Calculated properties

Formula, Symmetry, System, Functional, Result, experimental value
CsAgCl2, P4/nmm, -, PBEsol, volume 30 Å³ per atom, CsAgCl2 (Cmcm): volume 29.84 Å³/atom (diffraction)
Ta3NbSe8, P-3m1, -, r2SCAN+D3(BJ), density 7.958 g/cm³; mean distance to the nearest neighbour 2.590 Å; lattice constant a 6.970 Å; lattice constant c 6.287 Å; mean distance from Ta to its 6 nearest neighbours 2.589 Å; mean distance from Nb to its 6 nearest neighbours 2.602 Å, -
Cu2Ag2Co3 (100), I4mm, 5.3 Å thick film, MACE-MPA-0 (machine-learned potential), surface energy 1.3 J/m², -
OsK2CsO4 (100), I-4m2, 6.4 Å thick film, PBEsol, work function 2.6 eV, -